Computed values

Si4C3Ge in No. 6, +2% biaxial (001) strain at constant perpendicular cell length by LDA => mean density of states in a window of roughly ±0.2 eV centred on EF 0.116 states/eV per atom
NiTe2 in P-3m1, on the lattice of PtTe2 by LDA => mean density of states in a window of roughly ±0.2 eV centred on EF 0.544 states/eV per atom, average Fermi velocity 5.255 10⁵ m/s
Rb2MoHgF6 in Fm-3m by PW91 => mean density of states in a window of roughly ±0.2 eV centred on EF 0.764 states/eV per atom, spin polarization around the Fermi energy 100 %, max. atomic spin moment ms 1.653 Bohr magnetons
lithium lanthanum ruthenium oxide LiLaRu2O6 in No. 123 by PBE => mean density of states in a window of roughly ±0.2 eV centred on EF 0.695 states/eV per atom, max. atomic spin moment ms 0.371 Bohr magnetons
hafnium tungsten titanium silicide HfWTi2Si4 in No. 6, -0.8% [100] uniaxial strain by PBE => mean density of states in a window of roughly ±0.2 eV centred on EF 0.553 states/eV per atom
tantalum chromium molybdenum carbide TaCrMoC3 in No. 156, +2% biaxial (0001) strain at constant perpendicular cell length by PBEsol => mean density of states in a window of roughly ±0.2 eV centred on EF 0.469 states/eV per atom, spin polarization around the Fermi energy -3.07 %, max. atomic spin moment ms 1.870 Bohr magnetons
bismuth in No. 129, external pressure of 1.5 GPa by revPBE => mean density of states in a window of roughly ±0.2 eV centred on EF 0.575 states/eV per atom, average Fermi velocity 13.26 10⁵ m/s
WMo5 intermetallic in No. 12, +3% (100) biaxial strain by LAK => mean density of states in a window of roughly ±0.2 eV centred on EF 0.503 states/eV per atom, E_strain 37.36 meV/atom, ⟨σ∥⟩ (tension positive) 11.96 GPa
TiMo4 intermetallic in No. 69 by LAK => mean density of states in a window of roughly ±0.2 eV centred on EF 0.753 states/eV per atom
VNiF in R3m, -2.25% biaxial strain in the (0001) plane, other dimensions held by LDA => mean density of states in a window of roughly ±0.2 eV centred on EF 0.928 states/eV per atom, average Fermi velocity 2.710 10⁵ m/s
TaNbSe8 in P422, +1.6% biaxial strain in the (001) plane by SCAN => mean density of states in a window of roughly ±0.2 eV centred on EF 0.251 states/eV per atom
titanium chromium oxide TiCr3O6 in No. 146 by PBE => mean density of states in a window of roughly ±0.2 eV centred on EF 0.413 states/eV per atom, spin polarization around the Fermi energy -97.44 %, max. atomic spin moment ms 2.370 Bohr magnetons
Hf5B4N in R-3m by PBEsol => mean density of states in a window of roughly ±0.2 eV centred on EF 0.367 states/eV per atom
Cs2AuInBr6 in P4/mmm by r2SCAN => mean density of states in a window of roughly ±0.2 eV centred on EF 0.090 states/eV per atom
InAlNSb in No. 160 by rSCAN => mean density of states in a window of roughly ±0.2 eV centred on EF 0.201 states/eV per atom, average Fermi velocity 4.415 10⁵ m/s
manganese cobalt nickel germanide MnCoNiGe in No. 216 by r2SCAN => mean density of states in a window of roughly ±0.2 eV centred on EF 0.376 states/eV per atom, average Fermi velocity 4.903 10⁵ m/s, spin polarization around the Fermi energy -11.41 %, max. atomic spin moment ms 3.536 Bohr magnetons
tetragonal tungsten disilicide in No. 139, uniaxially strained by -2.25% along [100], zero transverse strain by WC => mean density of states in a window of roughly ±0.2 eV centred on EF 0.096 states/eV per atom, E_strain 9.757 meV/atom, uniaxial stress (tension positive) -10.40 GPa
chromium nitride in No. 187 by PBE => mean density of states in a window of roughly ±0.2 eV centred on EF 0.712 states/eV per atom, average Fermi velocity 3.284 10⁵ m/s
ruthenium cobalt platinum silicide RuCoPtSi6 in No. 44, +0.75% (100) biaxial strain by LAK => mean density of states in a window of roughly ±0.2 eV centred on EF 0.169 states/eV per atom, E_strain 1.449 meV/atom, ⟨σ∥⟩ (tension positive) 2.364 GPa
TiMo in Cmmm, -2.4% uniaxial strain along [010] by optB88-vdW => mean density of states in a window of roughly ±0.2 eV centred on EF 1.243 states/eV per atom, average Fermi velocity 4.401 10⁵ m/s, E_strain 3.642 meV/atom, uniaxial stress (tension positive) -3.087 GPa
Cu2NCl in No. 5 by PBEsol (remark: doubtful) => mean density of states in a window of roughly ±0.2 eV centred on EF 0.202 states/eV per atom
D03 Fe3Ga by LDA => mean density of states in a window of roughly ±0.2 eV centred on EF 0.925 states/eV per atom, average Fermi velocity 2.498 10⁵ m/s, spin polarization around the Fermi energy -46.11 %, max. atomic spin moment ms 2.431 Bohr magnetons; vs lab value: ordered moment = 2.5 μB (for Fe)
hafnium titanium silicide HfTi3Si4 in No. 6, +2% biaxial (001) strain at constant perpendicular cell length by r2SCAN => mean density of states in a window of roughly ±0.2 eV centred on EF 0.280 states/eV per atom, ⟨σ∥⟩ (tension positive) 6.993 GPa
zirconium ditelluride in No. 164 by r2SCAN => mean density of states in a window of roughly ±0.2 eV centred on EF 0.272 states/eV per atom, average Fermi velocity 5.136 10⁵ m/s
Ti3Nb2CN4 in No. 160, +2% [0001] uniaxial strain by PBE => mean density of states in a window of roughly ±0.2 eV centred on EF 0.354 states/eV per atom
platinum titanium silicide PtTiSi in No. 216 by optB88-vdW (remark: doubtful) => mean density of states in a window of roughly ±0.2 eV centred on EF 0.932 states/eV per atom, spin polarization around the Fermi energy 42.89 %
palladium nickel silicide PdNiSi2 in No. 31, +0.5% [001] uniaxial strain by r2SCAN (remark: doubtful: the average over energy may be far from the value at the Fermi level itself, and can even change the other way) => mean density of states in a window of roughly ±0.2 eV centred on EF 0.278 states/eV per atom
CuZr in Pm-3m, -1% uniaxial strain along [110] by r2SCAN => mean density of states in a window of roughly ±0.2 eV centred on EF 1.381 states/eV per atom, average Fermi velocity 2.919 10⁵ m/s, E_strain 0.259 meV/atom, uniaxial stress (tension positive) -0.574 GPa
Mn2AuAl intermetallic in No. 47, -1.5% (001) biaxial strain by PBEsol => mean density of states in a window of roughly ±0.2 eV centred on EF 0.807 states/eV per atom, average Fermi velocity 3.039 10⁵ m/s, spin polarization around the Fermi energy -43.74 %, max. atomic spin moment ms 2.843 Bohr magnetons, E_strain 4.372 meV/atom, ⟨σ∥⟩ (tension positive) -3.215 GPa
titanium scandium oxide TiScO3 in No. 161 by PBE => mean density of states in a window of roughly ±0.2 eV centred on EF 0.395 states/eV per atom, spin polarization around the Fermi energy 15.32 %, max. atomic spin moment ms 0.472 Bohr magnetons
B20 manganese monosilicide, -2.4% [110] uniaxial strain by LDA => mean density of states in a window of roughly ±0.2 eV centred on EF 0.663 states/eV per atom, spin polarization around the Fermi energy -40.26 %, max. atomic spin moment ms 1.078 Bohr magnetons; vs lab value: unstrained MnSi (B20, P213): ordered moment = 0.4 μB (for Mn, approximate, helical ordered state)
Mg2Bi in P6/mmm by PBE+D3(BJ)+SOC => mean density of states in a window of roughly ±0.2 eV centred on EF 0.541 states/eV per atom, average Fermi velocity 8.206 10⁵ m/s